Within LDA, a HfAuAl(11-20) slab [P6<sub>3</sub>/mmc] (6.7 Å thick film) is found to have a density of electronic states g(E) within roughly 0.2 eV on either side of the Fermi level of 0.924 states/eV per atom.
a NbRuGe(11-20) slab [P-6m2] (8.5 Å thick film) was studied in r2SCAN+D3(BJ)+SOC, where its specific surface energy equals 2.81 J m⁻².
Cs<sub>4</sub>Au<sub>4</sub>I<sub>7</sub>Br<sub>5</sub> [Cmm2] was studied in PBEsol, where its alloy formation enthalpy from the I4/mmm parent compounds CsAuBr<sub>3</sub> and CsAuI<sub>3</sub> equals -0.042 meV per atom.
Within PBEsol, Au<sub>In</sub> in Ti<sub>3</sub>In [Pm-3m] (site fraction 1/8) is found to have a density of electronic states g(E) within roughly 0.4 eV on either side of the Fermi level of 1.286 states/eV per atom.
BaGd<sub>2</sub>PdO<sub>5</sub> [P4/mbm] was studied in PBEsol, where its cell volume per atom equals 13.9 A^3/atom. In experiments on it, the volume is 14.25 Å³/atom (diffraction).
Within r2SCAN, NiCuZnAl [P4mm] is found to have an a-axis length of 2.894 Å and a c-axis lattice parameter of 5.802 Å.
Within r2SCAN, a B2 neptunium arsenide(1 1 0) slab (14.6 Å thick film) is found to have a workfunction of 3.79 eV.
rock-salt HfN [Fm-3m] was studied in r2SCAN, where its VRH Poisson's ratio equals 0.256, its polycrystalline longitudinal elastic wave velocity v<sub>l</sub> equals 6.041 km s⁻¹, its transverse wave speed c<sub>T</sub> in a polycrystalline solid equals 3.458 km s⁻¹ and its Debye temperature derived from elastic moduli equals 505.5 K. As measured, it has a Poisson's ratio of 0.28 (sound velocity) and a Debye temperature of 421 K (B1, calorimetric, computed per mole of metal atoms, not per mole of all atoms, low-temperature specific heat).
Within HSE06, a CoGeTe(0 0 1) slab [Pbca] (11.0 Å thick film) is found to have a calculated band gap E<sub>g</sub> of 0.88 eV. In the lab, bulk CoGeTe (orthorhombic, Pbca) shows a band gap of 0.6 eV (approximate).
a TaRu<sub>2</sub>Ge(1 0 0) slab [I4/mmm] (4.1 Å thick film) was studied in PBEsol, where its workfunction equals 4.38 eV.
MnBiS<sub>2</sub> [C2/m] was studied in HSE06, where its magnetization M equals 1.02 μB/atom.
Hf<sub>2</sub>TaS<sub>3</sub>Se<sub>3</sub> [P3m1] was studied in r2SCAN+D3(BJ), where its density of electronic states g(E) within roughly 0.4 eV on either side of the Fermi level equals 0.258 states/eV per atom.